Ba2CdO3 [Immm]; DFT-HSE06; calculated Eg (direct) 1.824 eV; harmonic mean of the directional hole effective masses 1.208 m_e
MoIrRuNb [Pmmm]; DFT-PBEsol (remark: without LO-TO splitting); maximum zone-center phonon frequency (no LO-TO splitting) 242 cm⁻¹
PbHgAg2Te4 [I-42m]; DFT (LDA); average DOS within approximately ±0.2 eV of the Fermi level 0.240 states/eV per atom
CrMo2Ir6Zn3 [Cmmm]; LDA (VWN); average DOS within approximately ±0.4 eV of the Fermi level 0.587 states/eV per atom
C2SbO3 [C2/m]; HSE06+D3; average volume per atom 13.7 Å³/atom
Nb4N2SnS [P-6m2]; DFT-HSE06; formation energy -0.81 eV/atom
Zn2Li2RbCsO4 [C222], -1% uniaxial strain along [001]; DSH; calculated bandgap energy 5.78 eV
ZnAu [P-6m2]; mBEEF (remark: doubtful); average vF 8.977 10⁵ m/s
Ga4SiGe3O14 [R-3m], on the lattice of In4SiGe3O14; DFT-r2SCAN; lowest zone-centre optic mode frequency (negative when imaginary) -168.0 cm⁻¹
Al3NiCoRu [P4mm], +2% biaxial strain in the (110) plane; DFT-r2SCAN; average DOS within approximately ±0.2 eV of the Fermi level 0.355 states/eV per atom; strain energy per atom 12.09 meV atom⁻¹; average of the two in-plane principal stresses (tension taken as positive) 7.642 GPa
Sn2PdCo [P-3m1]; DFT-r2SCAN; average DOS within approximately ±0.2 eV of the Fermi level 0.536 states/eV per atom; average vF 6.493 10⁵ m/s; ħω_p (directional average) 6.135 eV; ħω_p,ab 6.969 eV; intraband plasma frequency ωp (E ∥ c) 3.975 eV; direction-averaged ρλ 9.459 10⁻¹⁶ Ω m²
6H-silicon carbide [P63mc], +0.5% biaxial strain in the (10-10) plane; r2SCAN+D4; strain energy per atom 0.923 meV atom⁻¹; average of the two in-plane principal stresses (tension taken as positive) 2.858 GPa
TiRu2Ge [Fm-3m], +5.4% shear strain between [110] and [001]; DFT-PBEsol; average DOS within approximately ±0.2 eV of the Fermi level 0.051 states/eV per atom; strain energy per atom 14.98 meV atom⁻¹; shearing stress (τ) 6.546 GPa
Pt4RhFe [Amm2], on the lattice of FeRhNi4; HISS; magnetization M 1.11 μ_B/atom
AlGa2P2Sb [I-4m2], at 1.5 GPa; DFT-HSE06; calculated Eg (direct) 1.349 eV
Cu2Ge [Fm-3m]; DFT-r2SCAN; density 7.461 g/cm^3; average nearest-neighbour interatomic distance 2.435 Å; unit-cell parameter a 5.623 Å; mean distance d_avg of the 4 nearest atoms from the Cu site 2.435 Å
calcium pyrotantalate (Ca2Ta2O7) [Cmcm], at 20 GPa; DFT-PBEsol; average volume per atom 11.8 Å³/atom [measured: Ca2Ta2O7 (Fd-3m) at ambient pressure: volume 12.67 Å³/atom (diffraction)]
ScSbO4 [P21/c]; DFT-PBEsol; formation energy -2.39 eV/atom
Al2GaIn2P5 [I-4m2]; TPSSh; calculated Eg (direct) 2.143 eV
MgZrIrIn [F-43m], -1.5% uniaxial strain along [110]; DFT-HSE06; calculated bandgap energy 1.06 eV
GaK4Br5 [I4]; PET-OMat-S (machine-learned potential) (remark: without LO-TO splitting); maximum zone-center phonon frequency (no LO-TO splitting) 116 cm⁻¹
GaZr2C [C2/m]; LAK; average DOS within approximately ±0.4 eV of the Fermi level 0.327 states/eV per atom
GaCuBeTe3 [Cm]; DFT-r2SCAN (remark: doubtful); harmonic mean of the directional hole effective masses 0.273 m_e
GaAu2Y3 [P4/mmm], +0.75% uniaxial strain along [100]; DFT-PBEsol; calculated bandgap energy 0.00 eV